Computed values

Q: What does r2SCAN give for NbRbCs₂OF₅ (I4mm) (+2% biaxial strain in the (100) plane)?
A: The c is 9.538 angstrom, the calculated density is 4.342 g cm⁻³, the mean NN distance is 2.315 angstrom, the smallest first-neighbour distance of oxygen is 1.784 angstrom, the largest O–ligand distance in the first coordination shell is 1.784 angstrom and the perpendicular strain ε⊥ along the (100) normal is -1.928 %.

Task: estimate the r2SCAN result for Ni₄VMg₃ (R3̄m) (-1.6% uniaxial strain along [11-20]).
Answer: c 20.63 angstrom, calculated density 5.694 g cm⁻³, mean NN distance 2.476 angstrom, smallest first-neighbour distance of nickel 2.411 angstrom, largest Ni–ligand distance in the first coordination shell 2.998 angstrom and mean transverse normal strain 0.524 %

Task: estimate the r2SCAN result for AlIn₃As₂Sb₂ (P4̄m2) (+2.4% uniaxial strain along [100]).
Answer: c 12.23 angstrom, calculated density 5.232 g cm⁻³, mean NN distance 2.670 angstrom, smallest first-neighbour distance of indium 2.675 angstrom, largest In–ligand distance in the first coordination shell 2.809 angstrom and mean transverse normal strain -0.674 %

Q: What does r2SCAN give for Bi2O2Te (I4/mmm) (+0.8% biaxial strain in the (100) plane)?
A: The c is 12.89 angstrom, the calculated density is 9.315 g cm⁻³, the mean NN distance is 2.564 angstrom, the smallest first-neighbour distance of oxygen is 2.341 angstrom, the largest O–ligand distance in the first coordination shell is 2.355 angstrom and the perpendicular strain ε⊥ along the (100) normal is -0.600 %.
Experimentally, unstrained Bi2O2Te (tetragonal layered, I4/mmm) has a = 3.98, c = 12.7 Å.